Calculated properties

Q: What does DFT (r2SCAN) give for a (11-20)-oriented Na8Si7O18 surface in R-3m (remark: perhaps lowered by a distortion)?
A: The surface energy γ is 2.0 J m-2.

Q: What does DFT (r2SCAN) give for V(S)^× in Rb2Sb4S7 in P2_1/c (S-rich)?
A: The defect formation energy is 1.2 eV.

Task: estimate the r2SCAN+rVV10 result for MnIn24Si11S36 in P1 (remark: the magnetic order is undecided).
Answer: largest atomic magnetic moment 4.15 μ_B, net magnetization 0.03 T and ferromagnetic stabilization energy relative to the lowest competing magnetic order 0.0 meV per magnetic atom

Q: What does r2SCAN+rVV10 give for Zn5Se4S in R3m?
A: The bulk modulus B is 70 GPa.

Task: estimate the DFT (r2SCAN) result for a (0 1 2)-oriented monoclinic LaTaO4 surface in P2_1/c.
Answer: surface energy γ 0.9 J m-2

Q: What does an estimate of Ce³⁺'s light (PBEsol ΔSCF and a learned potential's force constants) give for Ba2LuSbO6 in Fm-3m?
A: The predicted Stokes shift ΔS of the Ce³⁺ activator is 0.22 eV and the estimated bandwidth of each component of the Ce³⁺ emission doublet at 300 K is 236 meV.

Q: What does hybrid DFT (HSE06) give for the lead bismuth telluride Pb3Bi2Te6 in R-3m?
A: The calculated lowest direct bandgap is 1.00 eV.

Task: estimate the DFT (r2SCAN) result for the (3 3 2) facet of lanthanum selenide La3Se4 in I-43d.
Answer: surface energy γ 0.6 J m-2